PbGe2C3 (P3m1), on the lattice of PbSi2C3
functional: DFT-PBEsol
⟨d_NN⟩: 1.956 Å
average of the 4 shortest interatomic distances from the Ge site: 1.968 Å

ScBN2 (P-3m1)
functional: PET-OMat-S (machine-learned potential)
enthalpy of formation: -0.3 eV per atom

β-silicon carbide, (001) biaxial strain, ε = +1%
functional: DFT-PBEsol
ρ_calc: 3.175 g/cc
⟨d_NN⟩: 1.896 Å
shortest Si–neighbor distance in the first coordination shell: 1.896 Å
longest Si bond length in the first coordination shell: 1.896 Å
strain perpendicular to the (001) plane: -0.714 %
measured: unstrained SiC (β, face-centered cubic, F-43m): density = 3.22 g/cm³ (X-ray density)

InCu7O4 (P2/m), +3% [001] uniaxial strain
functional: DFT-PBE
unit-cell edge length a: 4.339 Å
cell parameter along the b axis: 5.880 Å
c-axis length: 7.039 Å
ρ_calc: 5.861 g/cc
⟨d_NN⟩: 1.925 Å
shortest In–neighbor distance in the first coordination shell: 2.515 Å

rock-salt ScN (Fm-3m)
functional: DFT-r2SCAN
computed band gap: 0.3 eV
measured: band gap = 0.9 eV

ordered InSb0.25As0.75 (P-43m)
functional: r²SCAN+D3(BJ)-ATM
volume per atom: 30 Å^3/atom

ordered Hg0.5Zn0.5S (P3m1)
functional: DFT (LDA)
computed lowest direct bandgap: 0.325 eV

ZnZrH6 (R-3m), at 5 GPa
functional: revPBE
remark: doubtful
N(E) within ~0.2 eV of E_F: 0.048 states/eV per atom

epsilon-indium monoselenide
functional: optB88-vdW
enthalpy of formation: -0.5 eV per atom
measured: InSe (R3m): formation enthalpy = -118 kJ/mol (at 298 K)

Ba2HfS4 (I4/mmm), (100) biaxial strain, ε = -1.5%
functional: DFT-PBE
volume per atom: 27 Å^3/atom

SrAuMnAs2 (I-4m2)
functional: DFT-r2SCAN
net magnetization: 0.8 μB/atom

Nb2TiHfO8 (Pmmm)
functional: DFT-PBEsol
N(E) within ~0.4 eV of E_F: 0.428 states/eV per atom
degree of spin polarisation around E_F: 12.14 %
maximum spin magnetic moment on a single atom: 0.209 μ_B

HgNbSeS2, 2D form
functional: DFT-PBE
ionization potential: 6.0 eV

Ga3PSb2 (Imm2)
functional: DFT (LDA)
bulk elastic modulus: 65 GPa

Al2S3 (aluminum sulfide) (R-3), in the unit cell of Cr2S3
functional: B3LYP
computed lowest direct bandgap: 3.655 eV
measured: unstrained Al2S3 (P61): band gap = 4.1 eV

orthorhombic nickel germanide (Pnma), (001) biaxial strain, ε = +2%
functional: DFT (LDA)
N(E) within ~0.2 eV of E_F: 0.284 states/eV per atom

GeSi2C3 (Cm)
functional: DFT-PBEsol
enthalpy of formation: 0.6 eV per atom

BaCaSn2O6 (P4/mmm)
functional: DFT-PBEsol
remark: doubtful
direction-averaged hole mass m_h (harmonic mean): 0.985 m_e

ZrTiO4 (Pmn21), +2% biaxial strain in the (001) plane
functional: DFT-PBEsol
remark: doubtful
direction-averaged hole mass m_h (harmonic mean): 2.487 m_e

Hf2ZrNiSi4 (Pm), +1% [010] uniaxial strain
functional: DFT-r2SCAN
volume per atom: 16 Å^3/atom

LiBiO3 (lithium bismuthate) (R-3c)
functional: DFT-PBEsol
volume per atom: 12 Å^3/atom

TlAlPAs (Cc)
functional: DFT-PBEsol
ρ_calc: 5.663 g/cc
⟨d_NN⟩: 2.452 Å
unit-cell edge length a: 8.253 Å
cell parameter along the b axis: 8.251 Å
c-axis length: 7.104 Å
conventional unit-cell parameter β: 125.1 °

Hf2SnSiO8 (I-4m2)
functional: PBE0@PBE
computed band gap: 6.1 eV

ordered Hg0.5Zn0.5Se (P3m1)
functional: Stillinger-Weber (force field)
Voigt–Reuss–Hill shear modulus: 22.50 GPa
VRH Young's modulus: 59.87 GPa
C11: 100.4 GPa
C12: 47.17 GPa
C13: 38.56 GPa
C33: 84.45 GPa